{"formula": "Cs3Ag2GaS4", "sg": "P2_1/c", "xc": "DFT-HSE06", "calculated minimum vertical gap between the valence and conduction bands [eV]": 3.09}
{"formula": "Ba2ZnTeO6", "sg": "Fm-3m", "case": "temperature: 300, bands: hse06, carriers: electrons, doping: 19", "xc": "derived from HSE06 and from r²SCAN's bands fitted to HSE06's (with spin-orbit coupling)", "bandgap calculated with spin–orbit coupling (SOC) [eV]": 2.75, "observed": "Ba2ZnTeO6 (12-layer polytype, R-3m): band gap 3.52 eV (powder, UV-visible absorption)"}
{"formula": "BaZn2P2", "sg": "P-3m1", "xc": "DFT-r2SCAN", "heat of formation [eV/atom]": -0.80}
{"formula": "GeSiB7As7", "sg": "Pmm2", "case": "temperature: 300, mass of: Si, mass: 10.8", "xc": "Boltzmann equation in r²SCAN, with Si's mass set to 10.8", "average lattice thermal conductivity at 300 K (BTE, r2SCAN) with the atomic mass of one element changed [W/(m·K)]": 297.20, "maximum directional κL at 300 K from the r2SCAN phonon Boltzmann transport equation with one element's mass modified [W/(m·K)]": 379.78, "lattice thermal conductivity along the least conductive direction at 300 K (BTE, r2SCAN, one element's atomic mass modified) [W/(m·K)]": 138.32, "κ_lat anisotropy ratio (max/min) at 300 K from the r2SCAN phonon BTE with mass substitution on a single element": 2.75, "mean phonon thermal conductivity of the isotopically pure crystal at 300 K from the Boltzmann transport equation in r2SCAN, with the mass of one element altered [W/(m·K)]": 417.48, "r²SCAN BTE mode-averaged phonon linewidth normalized by frequency at 300 K with mass substitution on one element [%]": 0.05}
{"formula": "ZrSn3O8", "sg": "P2/m", "xc": "r²SCAN, at 300 K with vibrations", "vibrationally corrected r²SCAN volume at 300 K [A^3/atom]": 12.39}
{"formula": "BaY2Si2O8", "sg": "P3", "xc": "DFT-r2SCAN", "heat of formation [eV/atom]": -3.38}
{"formula": "delafossite-type copper tantalum nitride", "case": "(01-12) face", "xc": "r²SCAN+rVV10", "ionisation energy [eV]": 5.05}
{"formula": "CoO2", "sg": "P42/mnm", "xc": "DFT-r2SCAN", "heat of formation [eV/atom]": -1.12}